Computed values

When Y15CrO32 in Cm, No. 8 is calculated with r²SCAN, the volume is 13 Å³ per atom. When Ga15NiSi8Te8 in C2, No. 5 is calculated with r²SCANh, the volume is 25 Å³ per atom. We ran HSEsol on Cs16Ag7Nd8MgBr48 in Fm-3m and found that its volume is 36 Å³ per atom. We ran r²SCAN on ordered Cd0.125Zn0.875O in Cm, No. 8 and found that its volume is 12 Å³ per atom. We ran r²SCAN+rVV10 on Zn3Te2S in Cc and found that its volume is 25 Å³ per atom. We ran r²SCAN on AgCu2PS4 in Pmn21 and found that its volume is 18 Å³ per atom. When GaNaTe2 in I4/mcm, No. 140 is calculated with r²SCAN, the volume is 29 Å³ per atom. We ran HSE on beta-Ca3N2 and found that its volume is 18 Å³ per atom. When Al2Ag4Ca in I4/mmm, No. 139 is calculated with r²SCAN, the volume is 19 Å³ per atom. We ran r²SCAN on GaCuY in Pnma, No. 62 and found that its volume is 19 Å³ per atom. When Mo2InAgO8 in C2, No. 5 is calculated with HSE, the volume is 14 Å³ per atom. We ran r²SCAN+D4 on ordered Bi2Te1.5Se1.5 in R3m, No. 160 and found that its volume is 32 Å³ per atom. When InNb6Te3Se5 in P-6 is calculated with r²SCAN+rVV10, the volume is 22 Å³ per atom. We ran r²SCAN on WRu2Si in P4/mmm, No. 123 and found that its volume is 13 Å³ per atom. When InLiP2Se6 in C2, No. 5 is calculated with HSE06+D3, the volume is 23 Å³ per atom. When Ruddlesden-Popper Ba2SnO4 in I4/mmm is calculated with r²SCAN, the volume is 17 Å³ per atom. As measured, it has a volume of 16.17 Å³/atom (diffraction). We ran r²SCANh on HfLa2Se5 in Pnma, No. 62 and found that its volume is 25 Å³ per atom. We ran r²SCAN+rVV10 on GaFe in P4/mmm, No. 123 and found that its volume is 13 Å³ per atom. Experiment gives GaFe (R-3m) a volume of 13.33 Å³/atom (diffraction). When Ta2Hf2SiC3 in R3m, No. 160 (non-spin-polarized) is calculated with r²SCAN, the volume is 13 Å³ per atom. When CaCu5-type Ni5Y is calculated with r²SCAN, the volume is 13 Å³ per atom. Experiment gives it a volume of 13.65 Å³/atom (diffraction). We ran r²SCAN on Sn4CaTe5 in I4/mmm, No. 139 and found that its volume is 33 Å³ per atom. We ran r²SCAN on NbZr3CuSr23O32 in Amm2, No. 38 (non-spin-polarized) and found that its volume is 17 Å³ per atom. When In5Hf3 in Cmmm, No. 65 is calculated with r²SCAN, the volume is 22 Å³ per atom. When In4SrLi in Cmcm, No. 63 is calculated with r²SCAN+rVV10, the volume is 25 Å³ per atom. When Zn7Sb2O12 in C2/c, No. 15 is calculated with r²SCAN, the volume is 11 Å³ per atom. Experimentally, Zn7Sb2O12 (Cmme) has a volume of 11.40 Å³/atom (293 K, diffraction). When Ti3Sn2O10 in Cmm2 is calculated with r²SCAN+rVV10, the volume is 11 Å³ per atom. When NiZr2Hf8Sb5 in I422, No. 97 is calculated with r²SCAN, the volume is 21 Å³ per atom. We ran r²SCAN+rVV10 on AgCuCdSiSe4 in I-4 and found that its volume is 24 Å³ per atom. When ST12 Ge is calculated with HSE, the volume is 21 Å³ per atom. As measured, Ge (P43212) has a volume of 20.45 Å³/atom (diffraction). We ran r²SCAN+D4 on ScAgP2Se6 in P-31c, No. 163 and found that its volume is 25 Å³ per atom. When GaPd in Pnma, No. 62 (non-spin-polarized) is calculated with r²SCAN, the volume is 16 Å³ per atom. Measurements on GaPd (P213) find a volume of 14.68 Å³/atom (295 K, diffraction). We ran r²SCAN on B2 YRh in Pm-3m and found that its volume is 20 Å³ per atom. Experimentally, it has a volume of 19.77 Å³/atom (diffraction).